DFT results

[DFT-LDA] zinc-blende BeS (F-43m), +1.5% biaxial strain in the (110) plane: computed E_gap = 2.9 eV; vs observed: unstrained BeS (F-43m): band gap 5.5 eV
[GGA-PBEsol] CsRbO (F-43m): harmonic mean of the directional hole effective masses = 2.344 m_e, G_VRH = 6.31 GPa, isotropic Young's modulus in the Voigt–Reuss–Hill (VRH) scheme = 17.54 GPa, C11 = 64.85 GPa, C12 = 7.24 GPa
[HSE] Al₃NPAs (P3m1), at 4 GPa: computed E_gap = 0.2 eV
[HSE] AcLaTl₂Se₂S₂ (P2/m): average distance from Se to its 6 nearest neighbors = 3.186 Å, average distance from S to its 6 nearest neighbors = 3.197 Å
[TASK] CoPdAg2In (P3m1), +2.4% biaxial strain in the (0001) plane: DOS within ~0.2 eV of EF = 0.482 states/eV per atom, spin polarisation near the Fermi level = -32.24 %, maximum spin magnetic moment on a single atom = 2.218 μ_B
[GGA-PBEsol] Sr3GaPO3 (P63/mmc) (remark: without LO-TO splitting): highest optical phonon frequency at Γ = 794 cm⁻¹
[vdW-DF2] ordered Mg₀.₂₅Zn₀.₇₅O (P-4m2), on the lattice of CdZn3O4: computed E_gap = 0.9 eV; vs observed: Mg0.25Zn0.75O (alloy, P63mc): band gap 3.83 eV (film, optical absorption)
[r²SCAN] AlBiO4 (Cmmm): D_calc = 7.421 g cm⁻³, average nearest-neighbor distance = 1.943 Å, lattice parameter a = 6.471 Å, length of lattice vector b = 6.556 Å, c-axis lattice parameter = 3.165 Å, Bi-site bond length averaged over the 6 nearest neighbours = 2.095 Å
[PET-OMat-S (machine-learned potential)] ordered Cd₂PbS₀.₅Se₂.₅ (P3m1): heat of formation = -0.5 eV per atom
[GGA-PBEsol] Ca₃PBr₃ (Pm-3m), -1.5% uniaxial strain along [001]: volume = 28 Å³ per atom
[PET-MAD-S 1.6 (machine-learned potential)] NiSn (P213) (remark: without LO-TO splitting): highest optical phonon frequency at Γ = 198 cm⁻¹
[r²SCAN] Mo₃Rh₂Cu₃ (P-4m2): DOS within ~0.2 eV of EF = 0.708 states/eV per atom